Computed values

- NiFe [Cmmm]: DFT (PBEsol) density 8.804 g/cc, average nearest-neighbor distance 2.468 Å, lattice parameter a 3.525 Å, b-axis length 10.53 Å, c-axis length 3.491 Å, average Ni-site bond length (12 nearest neighbors) 2.481 Å; vs expt.: NiFe (tetrataenite, P4/mmm): density 8.275 g/cm³ (calculated from cell)
- Rb4LiI5 [R-3m]: r2SCAN meta-GGA density 3.585 g/cc, average nearest-neighbor distance 3.540 Å, lattice parameter a 4.986 Å, c-axis length 63.47 Å, average Rb-site bond length (6 nearest neighbors) 3.656 Å
- H2ScBr5 [P1]: r²SCAN+D3(BJ) density 3.616 g/cc, average nearest-neighbor distance 1.907 Å, lattice parameter a 5.264 Å, b-axis length 6.655 Å, c-axis length 6.711 Å, average Sc-site bond length (4 nearest neighbors) 2.596 Å
- RuTeF [P3m1]: r²SCAN+rVV10 density 7.431 g/cc, average nearest-neighbor distance 2.422 Å, lattice parameter a 3.460 Å, c-axis length 5.337 Å, average Te-site bond length (3 nearest neighbors) 2.545 Å
- Cr3Si-type Mo3Pt: r2SCAN meta-GGA density 12.95 g/cc, average nearest-neighbor distance 2.566 Å, lattice parameter a 4.985 Å, average Pt-site bond length (12 nearest neighbors) 2.787 Å; vs expt.: a = 4.987 Å (diffraction)
- Zr2GaC MAX phase: r2SCAN meta-GGA density 6.446 g/cc, average nearest-neighbor distance 2.471 Å, lattice parameter a 3.332 Å, c-axis length 14.16 Å, shortest Ga–X distance (X any atom) 2.979 Å
- ordered ScBr0.5Cl2.5 [P1]: r²SCAN+D3(BJ) density 2.708 g/cc, average nearest-neighbor distance 2.506 Å, lattice parameter a 6.366 Å, b-axis length 6.425 Å, c-axis length 7.001 Å, Br–neighbour distance averaged over the 2 closest atoms 2.634 Å
- ordered GaAs0.5P0.5 [Cmmm]: HSE06 hybrid DFT density 4.460 g/cc, average nearest-neighbor distance 2.389 Å, lattice parameter a 9.541 Å, b-axis length 9.713 Å, c-axis length 3.942 Å, As–neighbour distance averaged over the 4 closest atoms 2.457 Å
- SrCdSbH [P3m1]: r2SCAN meta-GGA density 5.537 g/cc, average nearest-neighbor distance 2.323 Å, lattice parameter a 4.658 Å, c-axis length 5.152 Å, mean first-shell distance at the Cd site 1.890 Å
- ZrTa2Ga4 [I4/mmm]: r2SCAN meta-GGA density 10.26 g/cc, average nearest-neighbor distance 2.659 Å, lattice parameter a 6.571 Å, c-axis length 5.488 Å, average Zr-site bond length (4 nearest neighbors) 2.826 Å
- barium fluosilicate (BaSiF6) [Fm-3m], +3% (001) biaxial strain: r2SCAN meta-GGA density 2.798 g/cc, average nearest-neighbor distance 1.809 Å, minimum first-shell coordination distance d_min of Si 1.695 Å, maximum distance from Si to its first-shell neighbors 1.705 Å, lattice strain perpendicular to the (001) planes -0.539 %; vs expt.: unstrained BaSiF6 (R-3m): density 4.279 g/cm³
- GdFClI [R3m]: rVV10 density 5.522 g/cc, average nearest-neighbor distance 2.720 Å, lattice parameter a 4.085 Å, c-axis length 21.14 Å, average Gd-site bond length (3 nearest neighbors) 2.358 Å
- VPd [Pmma]: DFT (PBEsol) density 9.578 g/cc, average nearest-neighbor distance 2.644 Å, lattice parameter a 4.324 Å, b-axis length 2.650 Å, c-axis length 4.763 Å, average Pd-site bond length (12 nearest neighbors) 2.686 Å
- FeMn3B2 [Fmm2]: r2SCAN meta-GGA density 7.900 g/cc, average nearest-neighbor distance 2.102 Å, lattice parameter a 4.027 Å, b-axis length 7.002 Å, c-axis length 7.224 Å, average Mn-site bond length (15 nearest neighbors) 2.441 Å
- Ca5Sb2OTe [P4/mmm]: r2SCAN meta-GGA density 3.966 g/cc, average nearest-neighbor distance 2.791 Å, lattice parameter a 4.656 Å, c-axis length 11.34 Å, mean first-shell distance at the Ca site 2.897 Å
- Au2In2TeSe3 [P1]: r2SCAN meta-GGA density 7.074 g/cc, average nearest-neighbor distance 2.545 Å, lattice parameter a 4.437 Å, b-axis length 7.077 Å, c-axis length 7.501 Å, Te–neighbour distance averaged over the 3 closest atoms 2.649 Å
- TaNbNi [Ima2]: r2SCAN meta-GGA density 11.86 g/cc, average nearest-neighbor distance 2.560 Å, lattice parameter a 4.850 Å, b-axis length 6.197 Å, c-axis length 6.196 Å, Ta–neighbour distance averaged over the 15 closest atoms 2.986 Å
- BaEu5Ca2Mg4 [I4/mmm]: DFT (PBEsol) density 4.231 g/cc, average nearest-neighbor distance 3.484 Å, lattice parameter a 5.708 Å, c-axis length 25.89 Å, Ba–neighbour distance averaged over the 8 closest atoms 3.578 Å, Eu–neighbour distance averaged over the 8 closest atoms 3.584 Å
- CuHg2GaTe3S [P1]: r2SCAN meta-GGA density 6.880 g/cc, average nearest-neighbor distance 2.492 Å, lattice parameter a 6.166 Å, b-axis length 6.180 Å, c-axis length 7.376 Å, Te–neighbour distance averaged over the 4 closest atoms 2.725 Å
- ordered MgTe0.5Se0.5 [P4/mmm], superlattice with a 1 + 1 repeat: r2SCAN meta-GGA density 4.516 g/cc, average nearest-neighbor distance 2.856 Å, lattice parameter a 4.054 Å, c-axis length 5.711 Å, Se–neighbour distance averaged over the 6 closest atoms 2.863 Å, Te–neighbour distance averaged over the 6 closest atoms 2.863 Å
- LaZnSn2 [P4/nmm]: DFT (PBEsol) density 7.406 g/cc, average nearest-neighbor distance 2.994 Å, lattice parameter a 4.459 Å, c-axis length 9.963 Å, average La-site bond length (12 nearest neighbors) 3.308 Å
- BaTaO3 [P4/mmm]: r2SCAN meta-GGA density 8.879 g/cc, average nearest-neighbor distance 2.215 Å, lattice parameter a 4.094 Å, c-axis length 4.087 Å, average Ba-site bond length (12 nearest neighbors) 2.893 Å
- ZnCo3Ge2 [P6/mmm]: r2SCAN meta-GGA density 7.844 g/cc, average nearest-neighbor distance 2.408 Å, lattice parameter a 4.977 Å, c-axis length 3.823 Å, average Zn-site bond length (6 nearest neighbors) 2.489 Å
- Au2InAg2Sb [P-4m2]: r2SCAN meta-GGA density 10.43 g/cc, average nearest-neighbor distance 2.800 Å, lattice parameter a 4.442 Å, c-axis length 6.829 Å, average Ag-site bond length (4 nearest neighbors) 2.801 Å
- lithium azide (LiN3) [R-3m]: HSE06 hybrid DFT density 1.815 g/cc, average nearest-neighbor distance 1.442 Å, lattice parameter a 3.297 Å, c-axis length 14.28 Å, average Li-site bond length (6 nearest neighbors) 2.255 Å; vs expt.: LiN3 (C2/m): density 1.8 g/cm³
- CsCoSe2 [C2/m]: HSE06 hybrid DFT density 6.133 g/cc, average nearest-neighbor distance 2.715 Å, Cs–neighbour distance averaged over the 6 closest atoms 3.490 Å
- Zr3MoCu2 [P4/mmm]: r2SCAN meta-GGA density 7.714 g/cc, average nearest-neighbor distance 2.847 Å, lattice parameter a 3.308 Å, c-axis length 9.771 Å, average Cu-site bond length (14 nearest neighbors) 3.043 Å
- HfTaCu [P4/mmm]: r2SCAN meta-GGA density 13.50 g/cc, average nearest-neighbor distance 2.760 Å, lattice parameter a 3.139 Å, c-axis length 10.56 Å, average Ta-site bond length (13 nearest neighbors) 2.955 Å
- VIrAl2 [P4/mmm]: r2SCAN meta-GGA density 8.862 g/cc, average nearest-neighbor distance 2.676 Å, lattice parameter a 3.893 Å, c-axis length 3.674 Å, average Ir-site bond length (12 nearest neighbors) 2.702 Å
- La3P2Te [Immm]: r2SCAN meta-GGA density 5.607 g/cc, average nearest-neighbor distance 3.008 Å, lattice parameter a 4.344 Å, b-axis length 6.246 Å, c-axis length 13.24 Å, average Te-site bond length (6 nearest neighbors) 3.217 Å
- Hf2Pt2Se7Te [Pm]: r²SCAN+D3(BJ) density 8.304 g/cc, average nearest-neighbor distance 2.560 Å, lattice parameter a 6.201 Å, b-axis length 3.748 Å, c-axis length 12.28 Å, ∠(a, c) of the conventional cell 90.21 degrees
- Li2InAlSeS3 [Cm]: HSE06 hybrid DFT density 3.147 g/cc, average nearest-neighbor distance 2.348 Å, lattice parameter a 7.799 Å, b-axis length 7.704 Å, c-axis length 6.978 Å, ∠(a, c) of the conventional cell 123.6 degrees